Computed values

Within DFT (PBEsol), a (100)-oriented surface of lanthanum disulfide (Pnma) (12.1 Å slab) is found to have a VBM depth below vacuum of 4.27 eV.
Within MACE-MPA-0 (machine-learned potential), a neutral vanadium-site vacancy in Mo6V (R-3m) (in the molybdenum-rich limit, using a cell of 28 atoms) is found to have a defect formation enthalpy ΔHf of 2.97 eV.
Within vdW-DF2, a (11-20)-oriented surface of Be2Se5Zn3 (R3m) (3.8 Å slab) is found to have a calculated Eg of 2.59 eV.
A neutral Ag interstitial in Sr2CaAg2 (P4/mbm) (30-atom cell, from the pure elements) was studied in HSE06 hybrid DFT (remark: doubtful: it includes the strain energy of another functional's geometry), where its defect formation enthalpy ΔHf equals 0.60 eV.
A neutral Se vacancy (site 3 of 8) in SnGeSe2 (Cm) (48-atom cell, from the pure elements) was studied in r2SCAN meta-GGA (remark: doubtful: it includes the strain energy of another functional's geometry), where its defect formation enthalpy ΔHf equals 2.19 eV.
A (11-20)-oriented surface of IrSr2Zn (R3m) (6.5 Å slab) was studied in HSE06 hybrid DFT (remark: doubtful: it includes the strain energy of another functional's geometry), where its surface energy per unit area equals 0.72 J/m2.
Within r2SCAN meta-GGA, AlCs6Sb3 (P21/m) is found to have a volume per atom of 45.4 Å^3/atom. Measurements on it find a volume of 44.02 Å³/atom (diffraction).
Within DFT-LDA, In3Pd2PtTi3 (P-62m) (remark: doubtful) is found to have an E_form of -0.50 eV atom⁻¹.